Experiment gives WNiO4 (P2/c) an ordered moment of 2.25 μB (single crystal, for Ni, single-crystal neutron diffraction). According to SCAN, wolframite WNiO4 (FM ordering) has a largest atomic spin magnetic moment of 1.674 Bohr magnetons.
At the PBE+D3(BJ) level, ZrTiS4 (P-6m2, hexagonal) shows a volume of 19.9 Å³/atom.
At the GFN1-xTB (tight binding) level, Ga4PAs3 (Amm2, orthorhombic) (+3% biaxial strain in (001), no Poisson relaxation) shows a frequency of the lowest Γ-point optical mode (negative values denote imaginary frequencies) of 55.02 cm-1.
At the PBE level, Ge3Si3N8 (C2, monoclinic) (biaxial ε_∥ = -1%, (010) plane) shows a d_max from Si to its first coordination shell of 1.768 Å and a strain perpendicular to the (010) plane of 1.061 %.